First-principles data

SrTlMnO3 (Cmce, no. 64)
functional: PBE+U
a: 5.700 angstrom
b lattice parameter: 11.16 angstrom
c-axis lattice parameter: 12.79 angstrom

Nb4Zn3Al6Si3 (Pmm2, no. 25)
functional: PBEsol
maximum distance from Zn to its first-shell neighbors: 2.913 angstrom

CrMoN2 (P-3m1, no. 164)
functional: PBEsol
density of electronic states g(E) within roughly 0.2 eV on either side of the Fermi level: 0.650 states/eV per atom
avg. Fermi velocity v_F: 4.524 10⁵ m/s

rammelsbergite (NiAs2) (Pnnm, no. 58), biaxially strained by +0.8% in the (001) plane
functional: PBEsol
average volume per atom: 16.1 Å³/atom
experimental value: unstrained NiAs2 (Pnnm): volume = 16.29 Å³/atom (diffraction)

Ru5GeSi2 (P2/m), -2% biaxial strain in the (100) plane
functional: RPBE
remark: doubtful: the average over energy may be far from the value at the Fermi level itself, and can even change the other way
density of electronic states g(E) within roughly 0.4 eV on either side of the Fermi level: 0.744 states/eV per atom

TiSi6C7 (R3m)
functional: PBEsol
average volume per atom: 10.7 Å³/atom

Cu2AlB2 (Cmmm, no. 65)
functional: WC
density of electronic states g(E) within roughly 0.2 eV on either side of the Fermi level: 0.295 states/eV per atom

SiPt (I-4m2, no. 119)
functional: WC
calculated E_g: 0.00 eV
experimental value: SiPt (B31, Pnma): band gap = 0 eV (a metal, no gap)

InAlPAs (Pmm2, no. 25)
functional: PBEsol
remark: doubtful
low-frequency dielectric constant: 13.2

Mg4S2SeTe (P3m1, no. 156)
functional: r²SCAN
minimum optical phonon frequency ω_min at the Γ point (imaginary modes negative): 39.44 1/cm

Ni4AlSi (P-6m2)
functional: SevenNet-l3i5 (machine-learned potential)
remark: without LO-TO splitting
highest optical phonon frequency at Γ: 382 1/cm

Be2GaN2Cl (P-6m2, no. 187), in the Be2LuN2Cl lattice
functional: PBE
calculated direct gap E_g,dir: 0.803 eV